First-principles data

In the lab, Y2Ti2O7 (Fd-3m) shows a volume of 11.70 Å³/atom (293 K, diffraction) and a formation enthalpy of -3870 kJ/mol (powder, 298.15 K, oxide melt solution calorimetry). At the LDA level, pyrochlore yttrium dititanate (compare: structure) shows a volume in LDA of 11.23 Å³ per atom and a formation energy in LDA of -3.716 eV per atom. Experiment gives ZrNi3 (P63/mmc) a volume of 13.27 Å³/atom (diffraction). At the r²SCAN level, Ni3Sn-type ZrNi₃ shows a volume of 13 Å³ per atom. At the HSE06 level, Tl₅Se₂Cl (I4/mcm, no. 140) shows a theoretical band gap of 0.3 eV. Experiment gives LaBiFe2O6 (orthorhombic perovskite, Pnma) a band gap of 2.17 eV (ceramic, UV-Vis-NIR diffuse reflectance). According to r2SCAN+rVV10, LaBiFe2O6 (R-3) has a theoretical band gap of 1.6 eV. At the r²SCAN level, Na₃VCl₆ (P2₁/c, no. 14) shows a formation energy of -1.9 eV per atom. At the HSE06 level, ordered Rb₀.₅K₁.₅PtC₂ (P3̄m1, no. 164) shows a theoretical least direct gap of 1.60 eV. At the r2SCAN+rVV10 level, Na₃B₂Cl₉ (P1̄, no. 2) shows a volume of 25 Å³ per atom. In experiments on PbF4 (I4/mmm), the density is 6.7 g/cm³ (293 K) and the cohesive energy is 3.02 eV per atom (heats of formation). At the r²SCAN level, PbF4 (I4/mmm) (no spin) shows a density of 6.40 g/cm³ and a cohesive energy of 3.31 eV/atom. According to r²SCAN, Li₂MgBr₄ (Cmmm, no. 65) has a net magnetic moment of 0.0 μB per atom. According to r2SCAN+U, CrWF₆ (R3̄, no. 148) has a density of 5.62 g/cm³. According to r²SCAN, γ-tellurium dioxide has a net magnetic moment of 0.0 μB per atom. According to r2SCAN+rVV10 with independent particles and r2SCAN+rVV10's gap, at long wavelengths, Si₆C₈N₃F₁₅ (P3, no. 143) (gap: own, wavelength: 589, thickness: 500) has a long-wave refractive index by independent particles of 3.65 and a long-wave birefringence by independent particles of 2.823. According to r²SCAN, KMnCrTe₂ (Cccm, no. 66) has a density of 4.60 g/cm³, an energy above competing phases of 29 meV/atom and a cohesive energy of 3.16 eV/atom. At the r2SCAN+rVV10 level, Li₃Lu₂As₃ (R3̄m, no. 166) shows a formation energy of -1.3 eV per atom. According to r²SCAN, Sr₂CdWO₆ (R3̄, no. 148) has a volume of 14 Å³ per atom. At the PBE level, YZrF₇ (P2₁/m, no. 11) shows a density of 3.60 g/cm³, an energy above competing phases of -18 meV/atom and a cohesive energy of 5.98 eV/atom. According to r2SCAN+rVV10, BaAg₂CdSb₂ (R3̄m, no. 166) has a cohesive energy of 2.94 eV/atom and a states at Fermi level of 0.457 per eV per atom. According to r²SCAN, Be₄SiN₄ (P4̄m2, no. 115) has a net magnetic moment of 0.0 μB per atom. In the lab, PbHfO3 (perovskite, Pbam) shows a band gap of 3.4 eV (optical measurement). According to HSE06, cubic lead hafnate has a theoretical least direct gap of 3.50 eV, a density of 10.21 g/cm³ and an energy above competing phases of 79 meV/atom. According to r2SCAN+rVV10, TlBiInF₇ (Cm, no. 8) has a formation energy of -2.6 eV per atom. As measured, LaAgOS (P4/nmm) has a density of 6.3 g/cm³ (directly measured, not from X-ray cell, measured density). At the r2SCANh level, lanthanum silver oxysulfide (LaAgOS) (P4/nmm, no. 129) shows a theoretical least direct gap of 2.40 eV, a density of 6.50 g/cm³ and an energy above competing phases of -17 meV/atom. At the r²SCAN level, LiYbSb (P6̄2m, no. 189) shows a formation energy of -1.1 eV per atom. According to r²SCAN, LaUS₃ (Pnma, no. 62) has a formation energy of -2.2 eV per atom. At the PBE level, HfMo (P4/nmm, no. 129) shows a bulk modulus of 151 GPa. At the r²SCAN level, La₁₀Pb₅I₂ (Cm, no. 8) shows a volume of 34 Å³ per atom. As measured, Mn0.5Cr0.5O2 (alloy, orthorhombically distorted rutile, CaCl2 type, Pnnm) has a saturation moment per atom of 0.107 μB. At the r2SCAN+U level, MnCrO4 (I41/a) shows a net magnetic moment of 0.8 μB per atom. According to r2SCAN+U, NiAlF6 (P4/mmm) has a volume of 12 Å³ per atom. At the r²SCAN level, AgCo₂SeCl₃ (P4̄m2, no. 115) shows a largest atomic moment of 2.34 μB, a magnetisation of 0.00 T, a size of the spin polarisation at Fermi level of 0.0 % and a lead of parallel spins over the best other order of -91 meV per magnetic atom. According to r²SCAN, LiMn₂Ge (P4/mmm, no. 123) has a net magnetic moment of 0.0 μB per atom. At the r²SCAN level, Nb₂VC₂ (P3m1, no. 156) shows a density of 7.13 g/cm³, a cohesive energy of 7.10 eV/atom and a states at Fermi level of 0.53 per eV per atom. Experiment gives P2O5 (amorphous) a shear modulus of 12.1 GPa and a Young's modulus of 31.1 GPa. According to r2SCAN+rVV10, phosphorus pentoxide (P₂O₅) (P2₁, no. 4) has a shear modulus of 18.2 GPa and a Young's modulus of 45.7 GPa. According to r2SCAN+U, NaMnCl3 (Pnma) has a theoretical least direct gap of 4.69 eV.